DFT results

TaVCN (Pmm2), [100] axis strained uniaxially by +1.5% by r2SCAN => lattice parameter along the a axis 2.809 Å, lattice parameter b 2.903 Å, cell parameter along the c axis 9.936 Å, mass density 10.57 g/cm^3, mean nearest-neighbour (NN) spacing 2.159 Å, smallest first-neighbour distance of tantalum 2.188 Å
TiMoTe₄, freestanding sheet by rev-vdW-DF2 => density of states N(E) averaged over approximately EF ± 0.2 eV 0.797 states/eV per atom
Hf₃TiO₈ (P-43m) by PBE => calculated minimum direct band gap 3.430 eV
Sr₂Cu₂SiGe (Pmm2) by r2SCAN (remark: doubtful: it includes the strain energy of another functional's geometry) => formation enthalpy -0.42 eV atom⁻¹
HfZr₂CN₂ (P-3m1) by PET-OMat-S (machine-learned potential) (remark: without LO-TO splitting) => highest phonon wavenumber at q = 0 (without LO–TO splitting) 589 cm⁻¹
In2Ga3As5 (R3m), -2% biaxial strain in the (0001) plane by GFN1-xTB (tight binding) => energy relative to the unstrained structure 6.459 meV atom⁻¹, ⟨σ∥⟩ (tension positive) -2.152 GPa
In₂Ga₃P₅ (R3m) by PET-OMat-S (machine-learned potential) (remark: without LO-TO splitting) => highest phonon wavenumber at q = 0 (without LO–TO splitting) 362 cm⁻¹
rutile TiO₂, -1.5% (001) biaxial strain by PBE => volume 10.4 Å^3/atom [experiment: unstrained TiO2 (P42/mnm): volume 10.39 Å³/atom (diffraction)]
HfMo₃S₈ (P-6m2) by PBE+D3(BJ) => formation enthalpy -1.07 eV atom⁻¹
Sr₂MgGe₂O₇ (P-42₁m) by HSE06@PBE => calculated minimum direct band gap 5.559 eV
CdS (P3221) by rev-vdW-DF2 (remark: doubtful: the cell is unstable against strain in DFT) => elastic stiffness coefficient c11 15.71 GPa, elastic stiffness coefficient c12 -34.73 GPa, elastic stiffness coefficient c13 -16.05 GPa, elastic stiffness coefficient c33 59.79 GPa, elastic stiffness coefficient c44 21.84 GPa
Be₄Se₃S (P-43m), -1% (111) biaxial strain by HSE06@PBE => calculated minimum direct band gap 3.378 eV
Sr₂MoReO₆ (Fm-3m) by PBEsol => mass density 7.502 g/cm^3, mean nearest-neighbour (NN) spacing 2.132 Å, lattice parameter along the a axis 7.884 Å, average distance from the Mo site to its 6 nearest neighbors 1.974 Å
CuInW₂O₈ (P2) by PBEsol => smallest first-neighbour distance of copper 2.063 Å, largest Cu–ligand distance in the first coordination shell 2.346 Å
PtNi3GeSi3 (Pm), at 9 GPa by PBE => density of states N(E) averaged over approximately EF ± 0.2 eV 0.281 states/eV per atom
MnZnOTe (P3m1), -2% (0001) biaxial strain by PBE => density of states N(E) averaged over approximately EF ± 0.2 eV 0.124 states/eV per atom, DOS spin polarization near EF 13.98 %, maximum site-projected spin moment 4.422 μ_B, energy relative to the unstrained structure 5.059 meV atom⁻¹, ⟨σ∥⟩ (tension positive) -1.921 GPa